Simulation summary

Calculations on SrPt6Ga12 in R-3m, #166 with r2SCAN yield a mean Bader charge (Sr) of 1.41 e, a mean Bader charge (Pt) of -1.17 e and a mean Bader charge (Ga) of 0.46 e. With r2SCAN, we obtain for β-silver(I) telluride in P21/c, #14 a bulk over shear modulus of 3.71, a longitudinal sound speed of 3.08 km/s, a transverse sound speed of 1.37 km/s, a mean sound speed of 1.55 km/s, a Debye temperature of 162 K and a minimum lattice thermal conductivity of 0.40 W/(m K). Experimentally, it has a mean speed of sound of 1.36 km/s (polycrystal, 98% dense, average of measured longitudinal and transverse speeds) and a Debye temperature of 150 K (α, monoclinic, 80 K). With r2SCAN, we obtain for Zr3GeP in Cmcm, #63 a plasma frequency of 2.61 eV, a rms Fermi velocity of 2.83 ×10⁵ m/s, a resistivity times mean free path of 21.9 ×10⁻¹⁶ Ω m², a lowest plasma frequency of 2.17 eV, a highest plasma frequency of 3.25 eV and a resistivity times mean free path along best axis of 14.8 ×10⁻¹⁶ Ω m². Calculations on Fe14CoZn in Cmmm with r2SCAN yield a magnetisation of 2.38 T and a spin polarisation at Fermi level of -49 %. Calculations on La12Fe5C15 in P-62m, #189 with r2SCAN yield a nearest neighbours (C–C) of 1.34 Å, a nearest neighbours (Fe–C) of 1.78 Å and a nearest neighbours (La–C) of 2.57 Å. Calculations on KBC4O8 in Cmcm, #63 with r²SCAN shifted to the HSE06 gap yield an onset of direct absorption at 1 per μm of 5.58 eV, a calculated onset above band gap of 0.20 eV, an onset of direct absorption at 10 per μm of 5.81 eV, a direct absorption at 589 nm of 0.00 per μm and an efficiency of an ideal solar cell 0.5 μm thick by direct absorption of 0.0 %. Calculations on InSn2I5 in I4/mcm, #140 with r²SCAN+rVV10 yield an electron effective mass of 0.33 electron masses. Calculations on CsAgGeF6 in P312, #149 with r2SCAN yield a formation energy of -2.51 eV per atom.